Simulation summary

| Formula | Symmetry | Case | expt. | Theory | Remark | Result |
|---|---|---|---|---|---|---|
| tetragonal Zr₂Si₃C₅ | I-4m2, #119 | - | - | SCAN | - | theoretical energy band gap 0.00 eV |
| rhombohedral NiCrF₆ | R-3, #148 | - | - | LDA | doubtful: it includes the strain energy of another functional's geometry | E_f -2.15 eV/atom |
| monoclinic ZnPb₂O₂Cl₂ | C2/m, #12 | +3% biaxial strain in the (001) plane | - | HSE06+BSE | - | 589 nm refractive index with excitonic contributions included 2.422 |
| Sn2GeSiP4 | I-4 | - | - | SevenNet-l3i5 (machine-learned potential) | doubtful: it relaxed to a cell whose proportions differ from the given one's by over 8% | atomic volume 24.2 Å³/atom |
| monoclinic Mo₃S₄Se₂ | Cm, #8 | +3% biaxial strain in the (001) plane | - | HSE06+D3 | - | a 16.12 Å; lattice parameter b 3.274 Å; c lattice constant 7.180 Å; ρ 5.566 g/cc; mean nearest-neighbour distance 2.400 Å; minimum first-shell coordination distance d_min of Mo 2.364 Å |
| cubic tungsten trioxide | Pm-3m, #221 | - | WO3 (P21/c): band gap 2.6 eV | r²SCAN | - | theoretical energy band gap 0.91 eV |
| tetragonal InZr₂Hf | P4/mmm, #123 | - | - | OFR2 | - | N(E) within ~0.2 eV of E_F 0.800 states/eV per atom |
| tetragonal xenon dichloride | I4/mmm, #139 | - | - | HSE06+D3 | doubtful: two programs disagree under rVV10 | theoretical direct gap E_g,dir 4.746 eV |
| Sb2SO6 | Ccce | on the lattice of Sb2SeO6 | - | HSE06 | - | E_onset (α = 10 μm⁻¹) 4.073 eV; power reflection coefficient at 589 nm 14.50 %; real refractive index (589 nm) 2.230; k (589 nm) 0.000; real refractive index (193 nm) 2.280; k (193 nm) 1.387 |
| rhombohedral AlGa₃BAs₅ | R3m, #160 | - | - | r²SCAN | - | bulk modulus 79 GPa |
| orthorhombic AgCo₃Fe | Cmcm, #63 | on the lattice of FePd3Ag | - | r²SCAN | - | N(E) within ~0.2 eV of E_F 0.574 states/eV per atom; spin polarization ratio near the Fermi energy -53.73 %; maximum local spin moment 3.146 μB |
| monoclinic C₅H₄Br₂OS₂ | C2/c, #15 | at 3 GPa | - | DSH | - | theoretical direct gap E_g,dir 4.017 eV |
| cubic BiPbAu | F-43m, #216 | - | - | PBEsol | doubtful | structural energy difference relative to the P3m1 form -47.71 meV/atom |
| tetragonal ordered Hf₀.₂Ti₀.₈N | I4/mmm, #139 | - | - | BEEF-vdW | doubtful: it includes the strain energy of another functional's geometry | E_f -1.64 eV/atom |
| orthorhombic Al₃Zr₂ | Cmcm, #63 | - | Al3Zr2 (Fdd2): formation enthalpy -270 kJ/mol (Knudsen effusion) | r²SCAN | - | E_f -0.52 eV/atom |
| monoclinic PtVSe₂Te₂ | Cm, #8 | spins up-up-down | - | LDA | doubtful | energy relative to the ferromagnetically initialized solution 9.497 meV per V atom |
| L12 Ni₃Pt | Pm-3m, #221 | +2% biaxial strain in the (111) plane | unstrained Ni3Pt (Cu3Au type, Pm-3m): saturation moment per atom 0.415 μB (0 K, ordered state) | LDA | - | net magnetic moment μ 0.57 Bohr magnetons per atom |
| tetragonal HgSn₂SeTe₂ | I4/mmm, #139 | - | - | PBEsol | - | N(E) within ~0.2 eV of E_F 0.301 states/eV per atom |
| BaCaSeTe | Cm | - | - | PBEsol | - | theoretical energy band gap 1.39 eV |
| monoclinic Zr₂MgN | C2/m, #12 | - | - | PET-OMat-S (machine-learned potential) | doubtful | softest optical mode frequency at q = 0 (negative if unstable) 135.3 cm⁻¹ |
| tetragonal Pd₅MnLi₄ | P4/mmm, #123 | - | - | SevenNet-l3i5 (machine-learned potential) | not the ground state; without LO-TO splitting | maximum zone-center phonon frequency (no LO-TO splitting) 438 cm⁻¹ |
| rhombohedral Al₅N₃As₂ | R3m, #160 | - | - | PET-OMat-S (machine-learned potential) | - | elastic stiffness constant C11 145.0 GPa; elastic stiffness constant C12 81.26 GPa; elastic stiffness constant C13 26.98 GPa; elastic stiffness constant C33 196.8 GPa; elastic stiffness constant C44 -14.87 GPa |
| Ga5P4As | R-3m | - | - | MACE-MPA-0 (machine-learned potential) | - | softest optical mode frequency at q = 0 (negative if unstable) 58.02 cm⁻¹ |
| monoclinic MnScLi₂Se₄ | P2/m, #10 | - | - | PET-OMat-S (machine-learned potential) | - | atomic volume 19.9 Å³/atom |
| tetragonal Ga₃Co₂Mn | P4/mmm, #123 | - | - | PBEsol | - | elastic stiffness constant C13 153.6 GPa; elastic stiffness constant C33 190.7 GPa; elastic stiffness constant C44 120.1 GPa; maximum local spin moment 2.348 μB; Hill-averaged Poisson ratio 0.305; longitudinal sound velocity v_l (polycrystalline) 5.616 km/s |
| monoclinic Ni₄Pd₃Co₂ | C2/m, #12 | - | - | EAM (force field) | - | bulk modulus 158 GPa |
| Sr3MnN3 | Cmcm | - | - | r²SCAN | - | theoretical energy band gap 0.33 eV |
| Pd2Sn | P63/mmc | - | - | PET-OMat-S (machine-learned potential) | - | Voigt–Reuss–Hill shear modulus 27.48 GPa; modulus of elasticity (Hill average) 77.23 GPa; elastic stiffness constant C11 191.7 GPa; elastic stiffness constant C12 146.0 GPa; elastic stiffness constant C13 84.51 GPa; elastic stiffness constant C33 209.8 GPa |
| monoclinic C₆H₉N₃Se₂ | P2₁, #4 | - | - | HSE12s | - | electron band mass 1.52 mₑ |
| monoclinic C₂H₈IN | C2/m, #12 | at 3 GPa | - | DD-r2SCANH | - | theoretical direct gap E_g,dir 7.287 eV |
| AlRuO3 | Pm-3m | - | - | revTPSS | doubtful | power reflection coefficient at 589 nm 62.59 %; real refractive index (589 nm) 1.109; k (589 nm) 2.722 |
| monoclinic PtSnSe₄ | C2/m, #12 | - | - | LDA | - | E_onset (α = 10 μm⁻¹) 1.105 eV; power reflection coefficient at 589 nm 48.00 %; real refractive index (589 nm) 4.211; k (589 nm) 2.289; real refractive index (193 nm) 1.745; k (193 nm) 2.194 |